r²SCAN run on TiTaC2 (P2/m), W substituting for Ti (site 2 of 2), 1 in 6 finished: lattice parameter a = 5.390 Å, unit-cell edge length b = 3.118 Å, cell length c = 7.631 Å, ⟨d_NN⟩ (dopant site, 6-fold coordination) = 2.190 Å, volume change per atom = -0.015 %
r²SCAN run on CuYTe2 (P2/m), phosphorus at the tellurium position (PTe) (next to 2 Cu), 1 in 16 finished: lattice parameter a = 6.881 Å, unit-cell edge length b = 4.288 Å, cell length c = 7.469 Å, ⟨d_NN⟩ (dopant site, 2-fold coordination) = 2.258 Å, volume change per atom = -1.788 %
r²SCAN run on Ti2La2SiO9 (C2/m) finished: lattice parameter a = 17.03 Å, unit-cell edge length b = 5.745 Å, cell length c = 7.660 Å, interaxial angle β in the conventional cell = 111.1 °; vs lab value: a = 17.029, b = 5.742, c = 7.631 Å (diffraction structure determination, on the paper's own axes)
r²SCAN run on GaBPSb (Cm), tin at the antimony position (SnSb) (site 3 of 3), 1 in 6 finished: lattice parameter a = 19.60 Å, unit-cell edge length b = 3.711 Å, cell length c = 6.631 Å, ⟨d_NN⟩ (dopant site, 3-fold coordination) = 2.292 Å, volume change per atom = -0.469 %
r²SCAN run on PtRhV6 (Pm-3), iron at the rhodium position (Fe_Rh), 1 in 4 finished: lattice parameter a = 4.750 Å, ⟨d_NN⟩ (dopant site, 12-fold coordination) = 2.602 Å, volume change per atom = -0.944 %
r²SCAN run on PdPtSi4 (R-3m) finished: lattice parameter a = 4.080 Å, cell length c = 19.96 Å, density ρ = 7.165 g/cm^3, average nearest-neighbor distance = 2.493 Å, smallest interatomic separation = 2.490 Å
r²SCAN run on Zn4AgCa2Ge3 (P-4m2) finished: lattice parameter a = 4.184 Å, cell length c = 10.87 Å
r²SCAN run on ordered Sc0.8Al0.2N (I4/m), titanium at the scandium position (TiSc), 1 in 12 finished: lattice parameter a = 6.953 Å, cell length c = 4.436 Å, ⟨d_NN⟩ (dopant site, 6-fold coordination) = 2.146 Å, volume change per atom = -1.534 %
r²SCAN run on rock-salt ZrN, lithium at the zirconium position (LiZr), 12.5% Li finished: lattice parameter a = 4.560 Å, ⟨d_NN⟩ (dopant site, 6-fold coordination) = 2.316 Å, volume change per atom = -1.695 %
r²SCAN run on ordered AlP0.5Sb0.5 (Cm), selenium at the phosphorus position (SeP) (site 1 of 3), 16.7% Se finished: lattice parameter a = 13.60 Å, unit-cell edge length b = 4.204 Å, cell length c = 11.52 Å, ⟨d_NN⟩ (dopant site, 4-fold coordination) = 2.595 Å, volume change per atom = 1.213 %
r²SCAN run on Ru6TaTi (P4/mmm), palladium at the ruthenium position (PdRu) (next to 8 Ru and 4 Ti), 1 in 24 finished: lattice parameter a = 3.843 Å, cell length c = 7.766 Å, ⟨d_NN⟩ (dopant site, 12-fold coordination) = 2.739 Å, volume change per atom = 0.266 %
r²SCAN run on Al12CoFe (Amm2) finished: lattice parameter a = 8.641 Å, unit-cell edge length b = 7.380 Å, cell length c = 6.409 Å